With PBEsol, we obtain for orthorhombic NbW3Si8 in Cmmm, No. 65 (-1% [010] uniaxial strain) an atomic volume of 13.5 Å3/atom.
Calculations on tetragonal Ca2SnTiO6 in P4/mmm, No. 123 with PBEsol yield an electron effective mass m* of 0.63 m_0.
Calculations on tetragonal ZrCuSi2 in P4/nmm, No. 129 with revTPSS (remark: doubtful: it includes the strain energy of another functional's geometry) yield an E_f of -0.63 eV per atom.
Calculations on hexagonal LaLi2 in P6/mmm, No. 191 with PBE yield a bulk modulus B0 of 21 GPa.
Calculations on trigonal Cu2GaScO4 in P-3m1, No. 164 with PBEsol (remark: without LO-TO splitting) yield an ω_max(Γ) of 744 cm⁻¹.
Calculations on monoclinic ordered Sn0.25Ge0.75Se in C2/m, No. 12 with r2SCAN yield a mean distance between the selenium site and the 6 closest atoms of 2.868 Å.
Calculations on monoclinic NbAs2 (niobium diarsenide) in C2/m, No. 12 (initialized in the C2/m phase) with PET-MAD-S 1.6 (machine-learned potential) yield a shear modulus (VRH average) of 72.74 GPa and a modulus of elasticity (Hill average) of 179.1 GPa.
With r2SCAN, we obtain for monoclinic RbFeTe2 in C2/c, No. 15 (ε_biax = +0.75% in the (100) plane) a maximum local spin moment of 3.326 μB.
With r2SCAN, we obtain for monoclinic Cd2Zn2SSe3 in Pm, No. 6 an atomic volume of 24.9 Å3/atom.
Calculations on tetragonal MgO (magnesia) in P4_2/mnm, No. 136 (-2% [001] uniaxial strain) with GW (G0W0 from PBEsol) yield a calculated lowest direct band-gap energy E_dir of 5.725 eV. In experiments on unstrained MgO (rock-salt, Fm-3m), the band gap is 8.0 eV (approximate value).
Calculations on rhombohedral ordered GeSe0.4Te0.6 in R-3m, No. 166 (1 GPa) with r2SCAN yield a ΔV/V0 of -1.667 %.
Calculations on orthorhombic SbFeCTe in Pmn2_1, No. 31 (cell parameters taken from RuFeCTe) with PBE yield a net spin moment of 0.00 μB per atom.
With PBEsol, we obtain for baddeleyite-type NbNO a calculated energy gap of 1.56 eV. In the lab, NbNO (P21/c) shows a band gap of 2.1 eV (film).
Calculations on monoclinic Ag2CoNiF7 in C2/m, No. 12 with PBE+U yield a lattice parameter a of 12.95 Å, a b-axis length of 7.410 Å, a c lattice constant of 7.506 Å and a β (conventional cell) of 125.4 degrees.
Calculations on 3C-germanium carbide with PBEsol yield a direction-averaged optical dielectric constant of 7.956, a directionally averaged long-wavelength refractive index of 2.821 and a Δn (ne − no) of 0.000.
With HSE06@PBE, we obtain for tetragonal K2TaNbO6 in P4/mmm, No. 123 a calculated lowest direct band-gap energy E_dir of 3.866 eV.